Simulation summary

[GGA-PBEsol] orthorhombic SrCu2O3 (Cmmm), Sb substituting for Cu (Sb_Cu), 1-in-12 replacement: N(E) within ~0.4 eV of EF = 0.295 states/eV per atom
[GGA-PBEsol] Fe2CoPt3 (Cmmm), (010) surface, 5.7 Å film: N(E) within ~0.2 eV of EF = 1.098 states/eV per atom, near-EF spin polarization = -50.48 %, maximum local spin moment = 3.205 Bohr magnetons
[r²SCAN] tetragonal TiV2N (P4/nmm), (100) facet, slab thickness = 9.0 Å: mean nearest-neighbor separation = 2.092 angstrom, geometric slab thickness excluding atomic radii = 7.383 angstrom, minimum nearest-neighbour distance = 1.858 angstrom
[PBEsol0] cubic SrTiF6 (Fm-3m): calculated largest gap near EF = 7.752 eV, calculated HOMO-LUMO energy gap ΔEHL = 7.752 eV
[HSE] orthorhombic Sc2MnTeO8 (Cmmm): calculated largest gap near EF = 2.204 eV, calculated HOMO-LUMO energy gap ΔEHL = 2.204 eV, maximum local spin moment = 2.784 Bohr magnetons
[HSE] triclinic ordered Mg0.5Cd0.5Te (P1), Ga substituting for Cd (Ga_Cd) (site 1 of 2), 1-in-8 replacement (remark: doubtful: it includes the strain energy of another functional's geometry): substitution energy = 1.32 eV
[PBEsol+DMFT] trigonal Mo2VSe2Te4 (P3m1): max. long-lived d moment (PM state) = 0.720 Bohr magnetons, max. instantaneous d moment = 1.913 Bohr magnetons
[r²SCAN] Cs4Ca2Cl4I3Br (Amm2): average volume per atom = 40.5 A^3/atom
[GGA-PBEsol] monoclinic ordered Ga0.75Al0.25As0.5Sb0.5 (Pm), neutral native Sb interstitial (Sb_i), 32-atom host supercell, chemical potentials taken from the elemental phases (remark: doubtful): formation energy = 2.59 eV
[GGA-PBEsol] Ba2Pt4InSn (P-3m1), neutral Sn-on-Pt antisite (next to 3 Pt and 3 Sn), 32-atom cell, from the pure elements (remark: doubtful): formation energy = 0.46 eV
[HISS] FeAsSe (P21/c): calculated Eg = 1.18 eV; vs experiment: band gap 0.6 eV (Arrhenius slope of resistivity)
[HSE] MgAs2, (001) thin film, around 8 Å in thickness: calculated Eg = 1.53 eV
[GGA-PBEsol] NaMoF6 (Fm-3m), (001) surface, 8.3 Å film: magnetic moment per atom = 0.12 μB per atom
[r²SCAN] orthorhombic CuSbSe (Pmn21), (100) facet, slab thickness = 9.6 Å: surface formation energy = 0.46 J m-2
[HSE] monoclinic In2Ga6N7Sb (Pm), neutral interstitial Li (Li_i), 32-atom host supercell, chemical potentials taken from the elemental phases (remark: doubtful: it includes the strain energy of another functional's geometry): formation energy = -0.33 eV
[HSE] tetragonal CaIrAl4Si2 (P4/mmm), Ni substituting for Si (Ni_Si), 1-in-8 replacement: substitution energy = -0.49 eV
[r²SCAN] Sr2V2O7 (C2/m), (110) surface, 5.9 Å film: ionisation energy = 6.27 eV
[r²SCAN] orthorhombic TiBiO4 (Cmcm): average volume per atom = 13.2 A^3/atom
[DFT-LDA] trigonal Sn2TeS6 (P-31m), isolated sheet, 2 layers thick: ionisation energy = 6.20 eV
[GGA-PBEsol] Ba4Au3Al (Pmm2), neutral Al-on-Au antisite (site 1 of 3), 32-atom cell: N(E) within ~0.4 eV of EF = 0.802 states/eV per atom
[HSE] tetragonal Zr2AuAg (P4mm), (110) facet, slab thickness = 9.8 Å: calculated Eg = 0.00 eV
[HSE] rhombohedral MgSc4Ir2Cu (R-3m), neutral Ir-on-Sc antisite (Ir_Sc) (next to 1 Cu, 4 Ir, 3 Mg and 6 Sc), 32-atom host supercell, chemical potentials taken from the elemental phases (remark: doubtful: it includes the strain energy of another functional's geometry): formation energy = 0.74 eV
[PET-OMAD-S (machine-learned potential)] rhombohedral MgSc4PdCu2 (R-3m): GH = 31.53 GPa, polycrystalline Young's modulus (Hill) = 83.86 GPa, C11 = 135.0 GPa, C12 = 63.27 GPa, C13 = 48.73 GPa, C33 = 147.6 GPa
[DFT-LDA] L12 AgCu3 (Pm-3m), (111) facet, slab thickness = 4.3 Å (remark: doubtful: it includes the strain energy of another functional's geometry): surface formation energy = 1.53 J m-2
[r²SCAN] monoclinic La3Pt4Ge2 (C2/m), (110) facet, slab thickness = 8.0 Å: N(E) within ~0.2 eV of EF = 0.637 states/eV per atom
[GGA-PBEsol] triclinic ordered Sn0.3125Ge0.125Si0.5625 (P1), Ga substituting for Ge (Ga_Ge) (next to 1 Ge, 1 Si and 2 Sn), 1-in-4 replacement: unit-cell parameter a = 4.006 angstrom, lattice parameter b = 7.175 angstrom, c = 14.09 angstrom, average bond length at the dopant site (4 nearest neighbors) = 2.479 angstrom, relative variation of the volume per atom = -0.216 %
[HISS] ZrAuAl2 (Cmcm), (001) surface, 13.4 Å film (remark: doubtful: it includes the strain energy of another functional's geometry): surface formation energy = 1.82 J m-2
[r²SCAN] orthorhombic RbKAgP (Amm2), neutral Ag-on-Rb antisite (Ag_Rb), calculated in a cell of 32 atoms: average nearest-neighbor outward relaxation at the defect site = -0.143 angstrom, maximum change in position of a host atom = 0.631 angstrom
[r²SCAN] Ge2SiN4 (I-42d), Al substituting for Ge, 25% Al: unit-cell parameter a = 6.741 angstrom, c = 6.608 angstrom, average bond length at the dopant site (4 nearest neighbors) = 1.854 angstrom, relative variation of the volume per atom = 0.362 %
[HSE] trigonal ordered ZnS0.25Se0.75 (P3m1), (11-20) facet, slab thickness = 9.8 Å: mean nearest-neighbor separation = 2.378 angstrom, geometric slab thickness excluding atomic radii = 8.356 angstrom, minimum nearest-neighbour distance = 2.249 angstrom
[HSE] Mg3Y3AgCuZn (P3), Al substituting for Zn, 1 in 6: substitution energy = -0.28 eV
[GGA-PBEsol] trigonal Ni3Au2CuSn6 (P-31m), (10-10) facet, slab thickness = 12.2 Å: calculated Eg = 0.00 eV